DFT results

Formula	Space group	System	Functional	Remark	Result	experiment
GaGeSb	R3̄m	-	HSE06	-	density of states within about 0.2 eV of the Fermi level 0.037 states/eV per atom	-
Ba4CaS5	I4/mmm	-	HSE06	-	calculated band gap 3.0 eV	-
Sc₂BiAs	R3̄m	-	r²SCAN	-	density 6.554 g/cm³; mean distance to the nearest neighbour 2.822 Å; lattice constant a 4.026 Å; lattice constant c 20.24 Å; mean distance from the Bi site to its 6 nearest neighbours 2.984 Å	-
α-TiPt	-	shear strain of +3.38% between the [100] and [010] directions	r2SCAN+rVV10	-	calculated band gap 0.0 eV	-
B₂NP	P4̄m2	-	vdW-DF3-opt2	without LO-TO splitting	highest zone-center phonon 966 cm-1	-
ZrAgAl	P-6m2	-	LDA+SOC	-	calculated band gap 0.0 eV	-
In₂MnHgF₆	Fm3̄m	-	PBEsol	doubtful	electron effective mass 1.12 m_e	-
Cu₂CdGeSe₃Te	Cm	+0.5% axial strain in the [010] direction	PBEsol	-	lowest optical phonon at the zone centre (negative if imaginary) 43.27 cm⁻¹	-
Sc₆IrRuPt₄	C2/m	-	HSE06	-	volume 17 Å³/atom	-
Lu₆AlGaN₂	Fm3̄m	using the Sc₆AlGaN₂ cell parameters	LDA	-	density of states within about 0.2 eV of the Fermi level 0.302 states/eV per atom	-
BiScSeTe₂	R3̄m	-	r2SCAN+rVV10+SOC	doubtful: it includes the strain energy of another functional's geometry	formation energy -0.9 eV/atom	-
lithium hafnium chloride (Li₂HfCl₆)	R3̄	-	HSE12s	-	calculated smallest direct gap 5.808 eV	-
Li₂BaCaBi₂	P3̄m1	-	PBEsol	-	density 5.944 g/cm³; mean distance to the nearest neighbour 3.035 Å; lattice constant a 4.891 Å; lattice constant c 8.215 Å; mean distance from the Bi site to its 3 nearest neighbours 2.862 Å	-
HfTiP	P4/nmm	-	r2SCAN+SOC	-	density of states within about 0.4 eV of the Fermi level 0.494 states/eV per atom	-
Nb₂Ta₃	C2/m	-	HSE06	-	formation energy 0.0 eV/atom	-
SrRh₂B₂	Fddd	-	r²SCAN	-	resistivity at 300 K 37 μΩ cm	-
Zr₂CrFe₃	R3̄m	-	r²SCAN	not the ground state; doubtful	formation energy 0.0 eV/atom	-
Cu2ZnHfS4	I-42m	+1.6% biaxial strain in the (001) plane, other dimensions held	PBEsol+U	-	calculated smallest direct gap 1.534 eV	-
ZrPbPtS6	P3m1	-	HSE06	-	calculated band gap 0.8 eV	-
NaHSe	Amm2	-	RPA@r2SCAN	doubtful: it includes the strain energy of another functional's geometry	formation energy -0.7 eV/atom	NaHSe (II, R-3m): formation enthalpy = -27.8 kcal/mol
Ti2ZnAl3	Cmmm	-	LDA	-	density of states within about 0.2 eV of the Fermi level 0.510 states/eV per atom	-
AuIrO₂	P6₃/mmc	-	LDA+U	-	elastic constant C13 190.1 GPa; elastic constant C33 366.7 GPa; elastic constant C44 28.33 GPa; Poisson's ratio (Hill average) 0.401; longitudinal speed of sound in a polycrystal 4.525 km/s; transverse speed of sound in a polycrystal 1.841 km/s	-
Sn₄PbSi₃	R3m	-	PBEsol	-	bulk modulus 49 GPa	-
scandium aluminate (ScAlO₃)	R3̄c	-	PBEsol	-	formation energy -3.3 eV/atom	-
Nb₂WMo	C2/m	-	PET-MAD-S 1.6 (machine-learned potential)	-	lowest optical phonon at the zone centre (negative if imaginary) 127.8 cm⁻¹	-
Sr₃As₂P	P6̄2m	-	LDA	-	formation energy -1.1 eV/atom	-
NbCuAg	P63/mmc	-	vdW-DF	-	density of states within about 0.4 eV of the Fermi level 0.438 states/eV per atom; highest zone-centre vibration of the computed cell 215.3 cm⁻¹; energy of mixing from NbCu2 and NbAg2 in the P6/mmm structure 32.21 meV/atom	-
AlIn₃P₂AsSb	P1	-	MACE-MPA-0+D3(BJ) (machine-learned potential)	-	lowest optical phonon at the zone centre (negative if imaginary) 59.42 cm⁻¹	-
Rb₂Mg₂H₄ClF	I4/mmm	-	r2SCAN+SOC	-	volume 16 Å³/atom	-
BeCd₃STe₃	R3m	-	PBEsol	-	electron effective mass 0.09 m_e	-
Lu4PdPt3P4	Fmm2	-	PBEsol	-	calculated band gap 0.0 eV	-
quicklime (CaO)	P6₃/mmc	-	rigid-ion Morse (force field)	-	volume 14 Å³/atom	CaO (Fm-3m): volume = 13.94 Å³/atom (298 K, diffraction)